compound & space group & theory & result & measured \\
\hline
orthorhombic Cs₂O & Pnma, no. 62 & HSE06 & computed minimum vertical gap between the valence and conduction bands 2.07 eV & Cs2O (R-3m): smallest direct gap = 2.2 eV (powder, 4.2 K, optical absorption) \\
hexagonal BaSrTaMoO₆ & P6₃/mmc, no. 194 & r2SCAN & enthalpy of formation -2.95 eV per atom & - \\
orthorhombic CoAlF₅ & Immm, no. 71 & r²SCAN+U & mass density 3.71 g/cm^3; E_compound − E_competing phases 41 meV/atom & - \\
cubic Tl₃SbTe₄ & I4̄3m, no. 217 & HSE06 & computed bandgap energy 0.11 eV & - \\